compound, space group, system, functional, remark, result, experiment
Bi3GaS6, Cmc21, -, r2SCAN+rVV10, -, bulk modulus K 61 GPa, -
Cs2Si2Se5, C2/c, -, r2SCAN+rVV10, -, rigidity modulus 6 GPa; Young's modulus E 16 GPa, -
TbBi2O4Br, P4/mmm, -, r2SCAN+D4, -, cell volume per atom 17.3 A^3/atom, volume 17.27 Å³/atom (diffraction)
α-Cd3TeO6, -, -, r2SCAN, -, single-particle level of the hole polaron measured from the VBM 1.32 eV; energy gain upon hole self-trapping 0.34 eV; energy level above the VBM of a hole self-trapped on O 1.32 eV, -
AgSb2, C2/c, -, r2SCAN, -, bulk modulus K 46 GPa, -
(111) YNbN2 surface, Pnma, -, r2SCAN, -, surface energy σ 1.72 J m-2, -
Ag2ZnSnTeSe3, Cm, -, HSE06, -, calculated direct band gap 0.48 eV, -
(20-1) ZrTa11Si24 surface, C2, -, r2SCAN, -, surface energy σ 2.20 J m-2, -
NiAs-type PtBi, P63/mmc, -, r2SCAN, -, calculated density 14.58 g/cc; E_hull (compound itself excluded from the hull) -54 meV/atom; cohesive energy 4.26 eV atom⁻¹; DOS(E_F) 0.44 per eV per atom, -
ThRu2P2, Pnma, -, HSE06, -, calculated direct band gap 0.67 eV, -
YPd2O4, I41/a, -, r2SCAN, -, bulk modulus K 175 GPa, -
AgNb3O8, Ibam, -, r2SCAN, -, cell volume per atom 11.2 A^3/atom, volume 11.16 Å³/atom (diffraction)
Cu7Ge, Fm-3m, S_i defect, r2SCAN, "sensitive to the k-mesh, with the framework broken", E_bind (single S interstitial) -2.37 eV, -
ZnTiTa2O8, P2, -, r2SCAN, -, calculated density 7.56 g/cc; E_hull (compound itself excluded from the hull) 14 meV/atom; cohesive energy 6.62 eV atom⁻¹, -
(110) alpha-MnMoO4 surface, -, -, r2SCAN+U, -, H adsorption energy at an anion site 0.22 eV, -
Bi3GaO6, Cmc21, -, r2SCAN, -, calculated density 8.56 g/cc; E_hull (compound itself excluded from the hull) 58 meV/atom; cohesive energy 4.11 eV atom⁻¹, -